formula & symmetry & system & measured & functional & result \\
\hline
Sr4Ta2O9(0001) surface & #165 & - & - & r2SCAN meta-GGA & surface energy γ 0.61 J/m^2 \\
CsNiO2 & #2 & - & - & r²SCAN+U & density 5.11 g/cm3; energy relative to competing phases 26 meV atom⁻¹ \\
Ac3Ag3As4 & #220 & - & - & r2SCAN meta-GGA & cell volume per atom 25.6 Å³/atom \\
CsSb2I7 & #42 & - & - & HSE06 hybrid DFT & computed Eg^dir 1.25 eV; bandgap calculated with spin–orbit coupling (SOC) 0.95 eV \\
Hf4CN3 & #65 & - & - & r2SCAN meta-GGA & cell volume per atom 11.8 Å³/atom \\
PbHfTiSnO6 & R3m & - & - & HSE06 hybrid DFT & computed Eg^dir 3.22 eV; bandgap calculated with spin–orbit coupling (SOC) 2.97 eV \\
HfTaB2N & #160 & spin-orbit: if heavy & - & the bands' velocities (r²SCAN, with PBEsol's spin-orbit correction) & plasma frequency (r2SCAN, with any SOC correction) 4.77 eV \\
chalcopyrite AgGaTe2 & - & - & volume 29.51 Å³/atom (diffraction) & r2SCAN meta-GGA & cell volume per atom 30.7 Å³/atom \\